Within DFT (LDA), a neutral Ge vacancy (site 4 of 5) in Sn2Si3Ge5 in Cm (30-atom cell, from the pure elements) (remark: doubtful: it includes the strain energy of another functional's geometry) is found to have an energy of formation of 2.68 eV.

A neutral O vacancy (V_{O}) (site 1 of 4) in YLaH2O4 in Pm (32-atom cell, from the pure elements) was studied in DFT-PBEsol, where its energy of formation equals 6.73 eV.

Neutral Mg on the Mn site (Mg_{Mn}) in MnMgF4 in Cmmm (24-atom cell, from the pure elements) was studied in DFT-PBE, where its energy of formation equals -3.54 eV.

Within PET-OMat-S (machine-learned potential), neutral Pd on the Si site (Pd_{Si}) in palladium silicide in Pnma (24-atom cell, Pd-rich) is found to have an energy of formation of 0.14 eV.

Within DFT-PBEsol, a neutral N vacancy (V_{N}) in Hf2CN in R-3m (28-atom cell, from the pure elements) is found to have an energy of formation of 3.43 eV.

Within r2SCAN+SOC, neutral interstitial Cu (Cu_{i}) in ordered Sn0.0625Ge0.1875Si0.75 in P1 (32-atom cell, from the pure elements) (remark: doubtful: it includes the strain energy of another functional's geometry) is found to have an energy of formation of 1.67 eV.

Within DFT-PBE, a neutral Ga vacancy (site 3 of 4) in Ga4As3Sb in R3m (32-atom cell, from the pure elements) is found to have an energy of formation of 2.65 eV.

Within MACE-MPA-0 (machine-learned potential), a neutral O vacancy (V_{O}) (site 3 of 4) in ordered Hf0.5Zr0.5O2 in P21 (24-atom cell, from the pure elements) is found to have an energy of formation of 6.09 eV.

Neutral interstitial H (H_{i}) in dhcp aluminum (48-atom cell, from the pure elements) was studied in r2SCAN+D4, where its energy of formation equals 0.78 eV.

A neutral native Sn interstitial (Sn_{i}) in SnInAg6 in P4/mmm (32-atom cell, from the pure elements) was studied in MACE-MPA-0 (machine-learned potential), where its energy of formation equals 2.18 eV.

A neutral As vacancy (V_{As}) (next to 3 Al and 1 Ga) in Al2GaAs3 in Imm2 (30-atom cell, from the pure elements) was studied in PET-MAD-S 1.6 (machine-learned potential), where its energy of formation equals 4.03 eV.

A neutral Ag vacancy in AgTa2Sb3 in P-4m2 (24-atom cell, from the pure elements) was studied in DFT-r2SCAN, where its energy of formation equals 0.27 eV.

Within DFT-r2SCAN, a neutral native Li interstitial (Li_{i}) in low-temperature lithium arsenate (32-atom cell, from the pure elements) is found to have an energy of formation of 1.47 eV.

A neutral native In interstitial (In_{i}) in ordered InP0.5As0.5 in P-4m2 (32-atom cell, from the pure elements) was studied in DFT-r2SCAN (remark: doubtful: it includes the strain energy of another functional's geometry), where its energy of formation equals 3.05 eV.

The neutral vacancy (V_{Pd}) in palladium in Fm-3m (27-atom cell, from the pure elements) was studied in GFN1-xTB (tight binding), where its energy of formation equals 0.87 eV. As measured, Pd (Fm-3m) has a vacancy formation energy of 1.85 eV (by positron annihilation).

A neutral Al vacancy (V_{Al}) in cubic aluminum arsenide (32-atom cell, Al-rich) was studied in DFT-PBE, where its energy of formation equals 4.08 eV.

A neutral native Nb interstitial (Nb_{i}) in NbZrHf2O8 in Amm2 (24-atom cell, from the pure elements) was studied in PW91 (remark: doubtful: it includes the strain energy of another functional's geometry), where its energy of formation equals 4.74 eV.

Neutral Sb on the Pt site (Sb_{Pt}) (next to 6 Bi) in Bi7Pt4Sb in R3 (24-atom cell, from the pure elements) was studied in PET-OMat-S (machine-learned potential), where its energy of formation equals 1.29 eV.

Within r2SCAN+rVV10, neutral interstitial N (N_{i}) in tetratantalum hafnium pentacarbide in C2/m (30-atom cell, from the pure elements) (remark: doubtful: it includes the strain energy of another functional's geometry) is found to have an energy of formation of 3.88 eV.

Neutral Si on the Os site (Si_{Os}) in FeSi-type osmium monosilicide in P213 (32-atom cell, Os-rich) was studied in DFT-PBE, where its energy of formation equals 3.04 eV.

Neutral Ti on the Sr site (Ti_{Sr}) in antiferrodistortive strontium titanate (40-atom cell, from the pure elements) was studied in SevenNet-l3i5+D3(BJ) (machine-learned potential), where its energy of formation equals 3.85 eV.

Within r2SCAN+D3(BJ), a neutral Nb vacancy (V_{Nb}) (site 2 of 2) in ordered NbW0.5Mo0.5Se4 in Pmm2 (24-atom cell, from the pure elements) (remark: doubtful: the cells may differ in a second way, such as a distortion that only some of them made, so their differences needn't come from the stated change) is found to have an energy of formation of 5.59 eV.

Within DFT (LDA), a neutral Zn vacancy in CdZnO2 in Pmm2 (under +1% of biaxial strain in the (100) plane (on the ordered crystal's own axes), 32-atom cell, from the pure elements) (remark: doubtful: it includes the strain energy of another functional's geometry) is found to have an energy of formation of 5.90 eV.

Within DFT-PBEsol, a neutral N vacancy (V_{N}) in Al2Zr4CN in P-3m1 (32-atom cell, from the pure elements) is found to have an energy of formation of 4.90 eV.

Within DFT (LDA), neutral interstitial O (O_{i}) in MoTaN2 in Pmm2 (32-atom cell, from the pure elements) (remark: doubtful: it includes the strain energy of another functional's geometry) is found to have an energy of formation of 2.56 eV.

Within PBE+D4, a neutral H interstitial in NaH in I4/mmm (under +0.5% of biaxial strain in the (001) plane, 32-atom cell, H-rich) (remark: doubtful: it includes the strain energy of another functional's geometry) is found to have an energy of formation of 1.99 eV.

A neutral Al vacancy (V_{Al}) (site 2 of 3) in Al5InN6 in R3 (24-atom cell, from the pure elements) was studied in DFT-PBEsol, where its energy of formation equals 9.54 eV.

Within BLYP, a neutral native Sn interstitial (Sn_{i}) in columbite-type tin dioxide (48-atom cell, O-rich) (remark: doubtful: it includes the strain energy of another functional's geometry) is found to have an energy of formation of 13.13 eV.

Within DFT (LDA), a neutral Si vacancy (V_{Si}) (3-fold site) in Si2CGe in P63mc (32-atom cell, from the pure elements) is found to have an energy of formation of -0.42 eV.

A neutral Sb vacancy (V_{Sb}) (site 2 of 5) in ordered In0.4Ga0.6Sb in P1 (30-atom cell, from the pure elements) was studied in DFT-r2SCAN (remark: doubtful), where its energy of formation equals 2.14 eV.

Neutral Si on the Ge site (Si_{Ge}) (site 8 of 9) in ordered Ge0.75Si0.25 in Cm (36-atom cell, Ge-rich) was studied in WC (remark: doubtful: it includes the strain energy of another functional's geometry), where its energy of formation equals 0.02 eV.

Within PET-OMat-S+D3(BJ) (machine-learned potential), a neutral Sb vacancy (V_{Sb}) (next to 3 Se and 3 Te) in a sheet of BiSb3Te4Se2 (20-atom cell, from the pure elements) is found to have an energy of formation of 2.14 eV.